Crystal  Space group  lab value  Method  Remark  Total magnetic moment per atom [Bohr magnetons per atom]
Cu₃Te₄Cl₄  Cmce, orthorhombic  -  optB86b-vdW  the magnetic order is undecided  0.09
intermetallic Rh₂FeAl  P4/mmm, tetragonal  -  r2SCAN meta-GGA  -  0.00
In₂SiS₅  P1, triclinic  -  r²SCAN+rVV10  -  0.00
Hf₃BN₅  Pnma, orthorhombic  -  r2SCAN meta-GGA  -  0.00
FeB-type YPt  Pnma, orthorhombic  -  r2SCAN meta-GGA  -  0.00
CuInZrTe₄ (copper indium zirconium telluride)  P2/m, monoclinic  -  r²SCAN+rVV10  -  0.00
ordered Ta₀.₅Nb₀.₅O₂  Pc, monoclinic  -  r2SCAN meta-GGA  -  0.00
LaHfNbO₅ (lanthanum hafnium niobium oxide)  Cmc2₁, orthorhombic  -  r2SCAN meta-GGA  -  0.00
trippkeite copper(II) metaarsenite  -  saturation moment per atom = 0.15 μB (tetragonal trippkeite (schafarzikite type), 1.85 K, SQUID magnetization)  r²SCAN+U+rVV10  -  0.14
Al₄Ge₃ (aluminum germanide)  Imm2, orthorhombic  -  r2SCAN meta-GGA  -  0.00
intermetallic SrAgAl  Pmmn, orthorhombic  -  r2SCAN meta-GGA  -  0.00
intermetallic Co₃Pt  P4/mmm, tetragonal  -  r2SCAN meta-GGA  -  1.54
Ba5CAs2  P-3  -  r2SCAN meta-GGA  the magnetic order is undecided  0.08
Si₂CO₆  P2₁/c, monoclinic  -  r²SCAN+rVV10  -  0.00
Co₂HfSnO₆ (cobalt hafnium tin oxide)  Pmn2₁, orthorhombic  -  r²SCAN+U+rVV10  -  0.00
intermetallic CaAu₂Al  Pnma, orthorhombic  -  r2SCAN meta-GGA  -  0.00
dicalcium silicate (Ca₂SiO₄)  C2/m, monoclinic  -  r2SCAN meta-GGA  -  0.00
FeIn₂AlO₆ (iron indium aluminum oxide)  P6̄m2, hexagonal  -  r²SCAN+U  -  0.00
Mn₂Ti₃N₅ (manganese titanium nitride)  C2/m, monoclinic  -  r2SCAN meta-GGA  -  0.00
CsCoO₂ (cesium cobalt oxide)  P2₁2₁2₁, orthorhombic  -  HSE06 hybrid DFT  -  0.00
NaLaTc₂O₆ (sodium lanthanum technetium oxide)  Pmn2₁, orthorhombic  -  HSE06 hybrid DFT  -  0.00
SiB₂₄C  P4̄n2, tetragonal  -  r2SCAN meta-GGA  -  0.00
Mg₃MnVO₅ (magnesium manganese vanadium oxide)  Cm, monoclinic  -  r²SCAN+U  -  0.00
Pd₃C₂ (palladium carbide)  R3̄m, rhombohedral  -  r2SCAN meta-GGA  -  0.00